First-principles data

B1WC predicts that silver aluminum sulfide (space group P3m1, No. 156) ((10-10) biaxial strain, ε = +1%) has a theoretical direct gap E_g,dir of 2.749 eV. As measured, unstrained AgAlS2 (I-42d) has a band gap of 3.13 eV (single crystal, room-temperature gap).
B3LYP gives AgScSe2 (space group R3m, No. 160) a theoretical direct gap E_g,dir of 2.788 eV.
HSE06 gives SnLu2MgO6 (space group R-3, No. 148) (lattice fixed to that of MgLa2SnO6) a theoretical direct gap E_g,dir of 5.110 eV.
HSE06 predicts that open-framework silicon (Si24) ((010) biaxial strain, ε = -1%) has a theoretical direct gap E_g,dir of 1.092 eV, an E(ε) − E(0) of 2.534 meV per atom and an average in-plane normal stress (+ tensile, − compressive) of -1.901 GPa. Measurements on unstrained Si (Cmcm) find a smallest direct gap of 1.51 eV (single crystal, optical absorption).